Calculated properties

ordered Hg₀.₅Zn₀.₅Se (I4̄2d), (1 1 0) face, 10.4 Å slab; r2SCAN+SOC (remark: doubtful: it includes the strain energy of another functional's geometry); surface energy: 0.30 J/m2
indium chromium cobalt selenide (InCr₄CoSe₈) (F4̄3m), Cuᵢ×, supercell of 28 atoms; r2SCAN; density of states within about 0.4 eV of the Fermi level: 0.256 states/eV per atom; spin polarisation near the Fermi level: 86.37 %; net spin moment of the cell: 20.79 μB; largest spin moment on one atom: 3.261 μB
nickel oxide (Ni₅O₈) (C2/m), (1 0 0) face, 4.5 Å slab; HSE06 (remark: not the ground state); ionization energy: 6.76 eV
K2YBiS4 (P2/m), neutral Y-on-K antisite (site 2 of 2), 32-atom cell; PBEsol (remark: doubtful); net spin moment of the cell: 0.288 μB; largest spin moment on one atom: 0.053 μB
L10 RhV, In_Rh, 1/16 substitution; r2SCAN+D3(BJ); substitution energy: 0.89 eV
lithium zinc chloride (LiZnCl₃), V_Li× in a sheet, supercell of 40 atoms; HSE06 (remark: doubtful); ionization energy: 8.34 eV
strontium manganese rhodium germanide (SrMnRhGe₂) (I4̄m2); PBEsol+DMFT; largest lasting moment of a d shell in the paramagnet: 2.601 μB; largest instantaneous moment of a d shell: 3.020 μB
strontium zinc fluoride (SrZnF₅) (C2/c), Na_Sr, 1/4 substitution; PET-OMat-S (machine-learned potential); substitution energy: 6.65 eV
manganese sulfide (MnS₂), 2D sheet; LDA (remark: doubtful: the moment doesn't fit the electron count, so bands are partly filled on this k-mesh); largest spin moment on one atom: 2.916 μB
TiTa₄W₅ intermetallic (P4/mmm), (1 0 1) face, 9.4 Å slab; SG4; work function: 3.91 eV
vanadium nitride (V₈N) (P4₂/mnm), (1 0 0) face, 8.6 Å slab; HISS; theoretical band gap: 0.00 eV
TiPd₃ intermetallic (I4/mmm); EAM (force field); volume: 15.7 Å³/atom; vs experiment: TiPd3 (Pm-3m): volume 13.94 Å³/atom (diffraction)